Calculated properties

crystal; symmetry; case; functional; remark; result; experiment
Ca4SiI2Br2; P-42m; -; DFT-PBEsol; -; calculated band gap Eg 0.34 eV; -
FeCoPt2; No. 65; -; EAM (force field); -; K0 224 GPa; -
Pb3Si2C3; No. 156; two-dimensional structure, 2-layer; WC; -; mean density of states in a window of roughly ±0.2 eV centred on EF 0.201 states/eV per atom; -
ordered Ge0.75Si0.25; No. 156; Al_{Ge} center (site 5 of 9), 1 in every 27 substituted; RPBE; doubtful: it includes the strain energy of another functional's geometry; substitutional energy 0.25 eV; -
FeCo2Ni3; No. 12; -; MEAM (force field); without LO-TO splitting; highest optical phonon frequency at Γ 301 cm⁻¹; -
ordered Mo0.5W0.5Se2; -; two-dimensional structure; DFT-PBE; -; ionization potential (IP) 5.12 eV; -
ordered Mg0.5Cd0.5Te; No. 156; As_{Te} center (next to 3 Cd and 1 Mg), 1 in every 18 substituted; HSEsol; doubtful: the run may have ended in a false, metastable or unconverged electronic or spin state; "calculated largest energy gap near the Fermi level 1.744 eV; calculated energy gap between occupied and unoccupied states 0.000 eV; maximum local spin moment 0.146 μB"; -
Ta2PbSiGe4; No. 111; -; DFT-PBE; -; mean atomic volume 26.7 Å3/atom; -
marcasite LiO2; Pnnm; (001) surface, 6.6 Å film; PET-OMat-S (machine-learned potential); -; surface energy γ 0.33 J m-2; -
ordered Ge1.5Si1.5N4; No. 146; In_{Ge} center, 1 in every 6 substituted; PW91; doubtful: it includes the strain energy of another functional's geometry; substitutional energy 2.40 eV; -
ferroelectric LiNbO3; R3c; -; SevenNet-l3i5 (machine-learned potential); -; mean atomic volume 11.1 Å3/atom; volume = 10.55 Å³/atom (diffraction)
sodium monosilicide; No. 15; -; DFT-PBE; -; "calculated largest energy gap near the Fermi level 1.204 eV; calculated energy gap between occupied and unoccupied states 1.204 eV"; -
LuB2C2; No. 127; -; DFT-r2SCAN; -; calculated band gap Eg 0.00 eV; LuB2C2 (phase not stated): band gap = 0 eV (a metal, no gap)
Sc2Zn2InGaO8; No. 8; -; DFT-r2SCAN; -; formation energy -2.41 eV atom⁻¹; -
NiAs-type chromium monoantimonide (10-10) surface; No. 194; 10.3 Å thick film; DFT-PBEsol; -; calculated band gap Eg 0.00 eV; bulk CrSb (P63/mmc): band gap = 0 eV (metallic, no gap)
NbWMoSi6 (100) surface; No. 42; 4.6 Å thick film; DFT-PBEsol; -; surface energy γ 2.31 J m-2; -